Calculated properties

| Compound | Symmetry | Case | Method | Remark | Result | observed |
|---|---|---|---|---|---|---|
| monoclinic HfZr2TiO8 | C2/m, no. 12 | H incorporated on the O sublattice (next to 1 Hf and 2 Zr), substitution level 1/24 | r2SCAN | - | a-axis length 9.572 Å; cell parameter along the b axis 6.392 Å; c 4.801 Å; average distance from the dopant site to its 3 nearest neighbors 2.150 Å; ΔV/V (per-atom volumes) 0.684 % | - |
| LiO | P-6m2 | - | HSE06 | - | calculated bandgap 4.1 eV | LiO (P63/mmc): optical gap = 3.0 eV (powder, 295 K, UV/Vis diffuse reflectance) |
| Al2B6N5P3 | P3m1 | S substituting for P (site 1 of 3), 16.7% S | r2SCAN | - | a-axis length 2.952 Å; average distance from the dopant site to its 4 nearest neighbors 1.900 Å; ΔV/V (per-atom volumes) -0.353 % | - |
| monoclinic PtPd3Ni4Si8 | Pm, no. 6 | neutral Si monovacancy (site 5 of 6), 32 atoms per supercell | PBEsol | - | electronic density of states near the Fermi level (within about 0.4 eV) 0.264 states/eV per atom | - |
| tetragonal Sc2VPt9 | P4/mmm, no. 123 | neutral Pt on the Sc site, 24 atoms per supercell | PBEsol | - | average outward displacement of the defect's nearest neighbors 0.003 Å; largest displacement magnitude among host-lattice atoms 0.107 Å | - |
| tetragonal ZrNi2Cu(100) surface | I4/mmm, no. 139 | film thickness 5.7 Å | r2SCAN | - | electronic density of states near the Fermi level (within about 0.2 eV) 0.927 states/eV per atom | - |
| cubic silicon | Ia-3, no. 206 | substitutional C impurity, substitution level 1/64 | r2SCAN+SOC | doubtful: it includes the strain energy of another functional's geometry | substitution energy 1.5 eV | - |
| HfRhPdSn | F-43m | neutral Rh vacancy, 32-atom cell | r2SCAN | - | average outward displacement of the defect's nearest neighbors -0.014 Å; largest displacement magnitude among host-lattice atoms 0.058 Å | - |
| tetragonal LaMnFeSi2(100) surface | I-4m2, no. 119 | film thickness 4.0 Å | HSEsol | - | net magnetization 1.3 μ_B/atom | - |
| trigonal CoAg2Cu3 | P-3m1, no. 164 | - | PET-OMat-S (machine-learned potential) | - | Voigt–Reuss–Hill shear modulus 37.81 GPa; polycrystalline Young's modulus (Hill) 103.0 GPa; stiffness matrix element C11 196.1 GPa; stiffness matrix element C12 104.7 GPa; stiffness matrix element C13 83.07 GPa; stiffness matrix element C33 192.2 GPa | - |
| rhombohedral Ga3Al3B2P8 | R3m, no. 160 | - | HSE06 | doubtful: it includes the strain energy of another functional's geometry | formation energy -0.4 eV per atom | - |
| monoclinic HfCl2Br2 | P2/c, no. 13 | Se incorporated on the Br sublattice, substitution level 1/12 | PBEsol | - | M_tot per cell 1 μB; largest atomic spin magnetic moment 0.861 μB | - |